DFT results

r2SCAN+rVV10 run on LiSnCl3 (R-3) finished: bulk modulus = 20 GPa
r2SCAN run on ScPtIn (P-62m) finished: bulk modulus = 121 GPa
r2SCAN run on orthorhombic Pd4 Rb1 S2 (Cmmm) finished: bulk modulus = 54 GPa
r2SCAN+rVV10 run on orthorhombic K2 P2 S6 (Immm) finished: bulk modulus = 17 GPa
r2SCAN run on tetragonal As1 Ce1 Ir1 N1 (P4/nmm) finished: bulk modulus = 106 GPa
r2SCAN run on orthorhombic Al1 Ta3 (Cmcm) finished: bulk modulus = 189 GPa
r2SCAN run on orthorhombic Ni2 O4 Ti1 (Cmmm) finished: bulk modulus = 145 GPa
r2SCAN run on LaAu2Ga2 (P4/nmm) finished: bulk modulus = 102 GPa
r2SCAN+rVV10 run on monoclinic Ag2 Al2 Se1 Te3 (C2) finished: bulk modulus = 52 GPa
r2SCAN+U run on cubic Mg24 Ni7 O32 Pb1 (Pm-3m) finished: bulk modulus = 170 GPa
r2SCAN run on orthorhombic Ba1 Ni2 Si1 (Pmmn) finished: bulk modulus = 70 GPa
r2SCAN run on tetragonal As1 Na1 Zn1 (P4/nmm) finished: bulk modulus = 44 GPa
r2SCAN run on BeTe (F-43m) finished: bulk modulus = 59 GPa; vs lab value: bulk modulus = 66.8 GPa (zinc blende (B3), powder, 300 K)
r2SCAN+rVV10 run on monoclinic P1 Sb1 Sr3 (P21/c) finished: bulk modulus = 35 GPa
r2SCAN run on tetragonal Cd1 Se2 Zn1 (I-42d) finished: bulk modulus = 58 GPa
r2SCAN run on SiAs (P63/mmc) finished: bulk modulus = 29 GPa